1. Na6CoO4 (P42/nmc): PBE+U maximum site-projected spin moment 2.670 Bohr magnetons
2. MnNaO2 (P-1), (001) biaxial strain, ε = -1.2%: PBEsol maximum site-projected spin moment 3.021 Bohr magnetons, strain energy 2.486 meV atom⁻¹, average in-plane stress (σ_xx + σ_yy)/2 (tensile > 0) -3.010 GPa [experimental value: unstrained MnNaO2 (P-1): ordered moment = 2.92 μB (for Mn, neutron powder diffraction)]
3. FeMnO3 (R3c): r2SCAN maximum site-projected spin moment 3.971 Bohr magnetons
4. PbNi3Rb2F12 (R-3m): r2SCAN maximum site-projected spin moment 1.750 Bohr magnetons
5. CoNaO2 (Pmmn), +2% strain along the [001] axis, no transverse cell relaxation: PBE maximum site-projected spin moment 1.598 Bohr magnetons, strain energy 2.140 meV atom⁻¹, axial stress under uniaxial loading (tensile positive) 3.527 GPa
6. MnNiCl2Br2 (C2/m): LDA maximum site-projected spin moment 4.357 Bohr magnetons
7. FeBr2, two-dimensional (2D) nanosheet, constrained to the CuBr2 lattice: HSE06 maximum site-projected spin moment 3.603 Bohr magnetons
8. InCr2Sr2 (C2/c): PBE maximum site-projected spin moment 3.760 Bohr magnetons
9. FeAsO4 (Cmcm): r2SCAN maximum site-projected spin moment 4.157 Bohr magnetons [experimental value: FeAsO4 (P21/c): ordered moment = 4.01 μB (for Fe, 4.2 K, time-of-flight neutron powder diffraction)]
10. LaNdH6 (R-3m): LDA maximum site-projected spin moment 3.146 Bohr magnetons
11. olivine-type CoPO4: r2SCAN maximum site-projected spin moment 3.060 Bohr magnetons [experimental value: ordered moment = 3.1 μB (for Co, neutron powder diffraction)]
12. Zn5Mn3O8 (Cm): r2SCAN maximum site-projected spin moment 4.430 Bohr magnetons
13. Mn2VPO7 (Cm): r2SCAN maximum site-projected spin moment 4.500 Bohr magnetons
14. CrMgNaF6 (P321): PBE+U maximum site-projected spin moment 2.920 Bohr magnetons
15. Mn2OSe (P-4m2), (001) biaxial strain, ε = +2%: PBEsol maximum site-projected spin moment 3.315 Bohr magnetons, strain energy 3.897 meV atom⁻¹, average in-plane stress (σ_xx + σ_yy)/2 (tensile > 0) 2.030 GPa
16. FeVP2S6 (C2): LDA maximum site-projected spin moment 2.857 Bohr magnetons